With r²SCAN, we obtain for NbVReMoB4 (Amm2) (+0.5% biaxial strain in the (100) plane) a maximum distance from Re to its first-shell neighbors of 2.447 Å and a perpendicular strain ε⊥ along the (100) normal of -0.325 %.

Calculations on Pb3STe2 (Immm) (-1.5% biaxial strain in the (010) plane) with r²SCAN yield a strain-induced change in total energy of 6.242 meV/atom and a mean in-plane normal stress in the tension-positive convention of -2.131 GPa.

With PBEsol, we obtain for W2CoAg (Pmm2, orthorhombic) a mass density of 15.49 g cm⁻³, a mean nearest-neighbor separation of 2.680 Å, an a of 2.689 Å, a cell length b of 4.393 Å, a c-axis lattice parameter of 4.850 Å and an average nearest-neighbor distance at the 12-coordinate W site of 2.728 Å.

Calculations on Mn4Ni5 (I4/mmm, tetragonal) ((001) in-plane biaxial strain of +3%) with HSE06 (remark: not the ground state) yield a magnetization M of 2.08 μB per atom.

Calculations on CrPt5 (P4/mmm, tetragonal) ((001) in-plane biaxial strain of +0.5%) with PBEsol yield a DOS within ~0.2 eV of EF of 1.258 states/eV per atom, a spin polarization near the Fermi level of 5.18 %, a largest local magnetic moment (spin contribution) of 0.479 μ_B, a MAE (positive for easy axis) of 0.003 meV/atom, a uniaxial magnetocrystalline anisotropy constant Ku (positive for easy axis) of 0.032 MJ/m³ and a M_orb for the most magnetic atomic species of 0.012 μ_B.

Calculations on Nb4Fe4Ru4Al3Ga (P-43m, cubic) with optB88-vdW (remark: doubtful: it includes the strain energy of another functional's geometry) yield a ΔHf of -0.49 eV/atom.

With MS2, we obtain for WCrIr6 (P4/mmm, tetragonal) a magnetization M of 0.25 μB per atom.

Calculations on C15 EuRh2 (-3.6% biaxial strain in (001), no Poisson relaxation) with BEEF-vdW yield a magnetization M of 2.15 μB per atom.

With MGGAC, we obtain for LuOs2Ge2 (I4/mmm, tetragonal) a DOS within ~0.2 eV of EF of 0.640 states/eV per atom.

With r²SCAN+D3(BJ), we obtain for C20H28Cl2O4 (P21/c) a polycrystalline shear modulus in the Voigt-Reuss-Hill approximation of 4.38 GPa, a Hill-averaged Young's modulus of 11.54 GPa and a Poisson's ratio (Voigt–Reuss–Hill average) of 0.317.

With HSE06, we obtain for Na2PtC6N6 (P-31m) (+0.5% biaxial strain in the (0001) plane) a computed E_gap of 7.28 eV.

Calculations on ZrNbCoSi2 (I-4m2) with PBEsol (remark: without LO-TO splitting) yield a highest-frequency Γ mode without LO–TO splitting of 511 cm^-1.

Calculations on C20H28Br2O4 (P21/c, monoclinic) (at 4 GPa) with r²SCAN yield a computed Eg (direct) of 3.919 eV.

Calculations on Mn8CoNi3Al4 (P-43m, cubic) (+1.6% [110] uniaxial strain) with PBEsol (remark: doubtful) yield an average volume per atom of 11.5 Å³/atom.

Calculations on Y2CoPdC (P4/mmm) (-1% biaxial strain in the (001) plane) with SevenNet-0 (machine-learned potential) yield a strain-induced change in total energy of 2.634 meV/atom and a mean in-plane normal stress in the tension-positive convention of -2.388 GPa.

With r²SCAN, we obtain for Sc3Y2Ga2N7 (R3m, rhombohedral) (lattice parameters set to Sc3In2Ga2N7 values) an electron effective mass of 0.38 mₑ.

With r²SCAN+rVV10, we obtain for ReTe2Cl12 (P-1) a largest local magnetic moment (spin contribution) of 2.394 μ_B.

Calculations on AuAg8 (I4/mmm, tetragonal) ((001) in-plane biaxial strain of +0.5%) with PBEsol yield a DOS within ~0.2 eV of EF of 0.263 states/eV per atom, a strain-induced change in total energy of 0.255 meV/atom and a mean in-plane normal stress in the tension-positive convention of 0.456 GPa.

Measurements on CdIn2O4 (Fd-3m) at ambient pressure find a volume of 13.75 Å³/atom (diffraction). With SevenNet-l3i5 (machine-learned potential), we obtain for spinel CdIn2O4 (Fd-3m) (at 8 GPa) an average volume per atom of 13.7 Å³/atom.

Calculations on Hf5Ge3 (P63/mcm, hexagonal) (at 4 GPa) with PBEsol yield a DOS within ~0.4 eV of EF of 0.475 states/eV per atom.

With r²SCAN, we obtain for Sn8Ge7Si (P3m1) (+1% biaxial strain in the (11-20) plane) an a of 4.339 Å, a c-axis lattice parameter of 28.78 Å, a mass density of 5.304 g cm⁻³, a mean nearest-neighbor separation of 2.615 Å, a shortest Si–neighbor distance in the first coordination shell of 2.616 Å and a maximum distance from Si to its first-shell neighbors of 2.647 Å.

Calculations on EuPt (P63/mmc, hexagonal) with HSE06 yield a DOS within ~0.2 eV of EF of 0.278 states/eV per atom, a spin polarization near the Fermi level of 18.97 %, a polycrystalline shear modulus in the Voigt-Reuss-Hill approximation of 26.58 GPa, a Hill-averaged Young's modulus of 69.80 GPa, a stiffness matrix element C11 of 86.53 GPa and a stiffness matrix element C12 of 41.51 GPa.

Calculations on SrHfSe3 (Amm2) with WC (remark: doubtful: it includes the strain energy of another functional's geometry) yield a ΔHf of -1.54 eV/atom.

Calculations on CO2 (carbon dioxide) (Pbcn, orthorhombic) with M08-SO yield a computed E_gap of 10.76 eV.